Simulation summary

| Crystal | Symmetry | System | Functional | Remark | Result | experimental value |
|---|---|---|---|---|---|---|
| Sc4C2Ge | R3m, #160 | - | rev-vdW-DF2 | - | volume 18.5 Å³ per atom | - |
| thorium germanide Th3Ge2 | P4/mbm, #127 | - | PBEsol | - | volume 25.5 Å³ per atom | volume 26.51 Å³/atom (diffraction) |
| antifluorite Rb2Se | Fm-3m | +1.6% biaxial strain in the (110) plane | GW (G0W0 from PBE) | - | calculated smallest direct gap 3.439 eV | - |
| SbVSe4 | - | sheet, +0.8% uniaxial strain in its plane, at right angles to a shortest lattice vector | PBE | doubtful | spin polarisation near the Fermi level 37.08 % | - |
| BaPSe3 | P2_1/c, #14 | - | PBE | - | electron effective mass 0.89 electron masses | - |
| InGa3Te2Se2 | P3m1, #156 | -2.4% (0001) biaxial strain, out-of-plane dimension fixed | PBE+D3(BJ) | - | lowest optical phonon at the zone centre (negative if imaginary) 20.43 cm⁻¹ | - |
| TaNbN2 | P-6m2 | - | r2SCAN | - | density of states within about 0.2 eV of the Fermi level 0.168 states/eV per atom; mean Fermi velocity 4.617 10⁵ m/s | - |
| MnTe | P63/mmc | - | LDA | - | volume 21.5 Å³ per atom | volume 25.20 Å³/atom (diffraction) |